* SnAuU (No. 194): rVV10 DOS within ~0.4 eV of E_F 1.318 states/eV per atom, spin polarization around the Fermi energy 40.72 %, max. atomic spin moment m_s 2.302 Bohr magnetons [measured: SnAuU (alloy, P63/mmc): ordered moment 1.1 μB (for U, neutron powder diffraction)]
* W2CoIr (Pmma), 1 + 1 superlattice: LAK DOS within ~0.4 eV of E_F 0.745 states/eV per atom
* GaInHgS4 (No. 3), 2:2 superlattice: PBEsol harmonic average of the effective mass of holes over crystal directions 0.365 m_e
* CuLiSr2P2 (No. 25), 2:2 superlattice: r²SCAN formation enthalpy -1.00 eV per atom